Computed values

formula & symmetry & case & functional & remark & result & experiment \\
\hline
akimotoite (MgSiO3) & R-3 & - & DFT (r2SCAN) & without LO-TO splitting & highest zone-center phonon 800 cm⁻¹ & highest zone-centre phonon = 802 cm⁻¹ (powder, 293 K, Raman spectroscopy) \\
Zn3HgCsAs3 & Pmm2 & - & hybrid DFT (HSE06) & - & computed smallest direct gap 0.207 eV & - \\
Zn2Hg2BeSe5 & I-4m2 & - & DFT (r2SCAN) & - & formation energy -0.58 eV per atom & - \\
AgNa3Cs2F6 & C2 & - & SevenNet-l3i5 (machine-learned potential) & - & shear modulus (Hill average) 13.65 GPa; Young's modulus (Hill average) 35.75 GPa; Poisson's ratio (Hill average) 0.310; longitudinal speed of sound in a polycrystal 3.478 km/s; transverse speed of sound in a polycrystal 1.826 km/s; elastic Debye temperature 228.6 K & - \\
Ba2SF2 & P-3m1 & - & vdW-DF-C09 & - & computed smallest direct gap 3.708 eV & - \\
RhRbTe2 & R-3m & - & DFT-PBEsol & doubtful & mean electronic relative permittivity 17.04; mean lattice thermal conductivity at 300 K 2.519 W/(m K); lattice thermal conductivity across the c axis at 300 K 3.163 W/(m K); lattice thermal conductivity along the c axis at 300 K 1.229 W/(m K); mean lattice thermal conductivity at 300 K with a single isotope of each element 2.534 W/(m K); long-wavelength refractive index (mean over directions) 4.127 & - \\
HfCu2MgTe4 & I-42m & -3% biaxial strain in the (001) plane, other dimensions held & DFT (r2SCAN) & - & energy relative to the unstrained cell 18.90 meV/atom; mean in-plane stress, positive in tension -3.611 GPa & - \\
VZrC2 & P63/mmc & - & MACE-MPA-0 (machine-learned potential) & doubtful: it relaxed to a cell whose proportions differ from the given one's by over 8% & volume 10.8 Å³ per atom & - \\
In2La3 & I4/mmm & - & DFT-PBEsol & without LO-TO splitting & highest zone-center phonon 112 cm⁻¹ & - \\
BeCuP & F-43m & - & PBEsol+D3(BJ) & - & bulk modulus 138 GPa & - \\
Ge3Si6C & R3m & - & PET-OMAD-S (machine-learned potential) & - & elastic constant C44 44.66 GPa; Poisson's ratio (Hill average) 0.271; Vickers hardness (empirical estimate) 7.351 GPa; longitudinal speed of sound in a polycrystal 6.607 km/s; transverse speed of sound in a polycrystal 3.704 km/s; elastic Debye temperature 462.8 K & - \\
Sn2CuBaGe & I4mm & - & SevenNet-0 (machine-learned potential) & - & elastic Debye temperature 154.8 K & - \\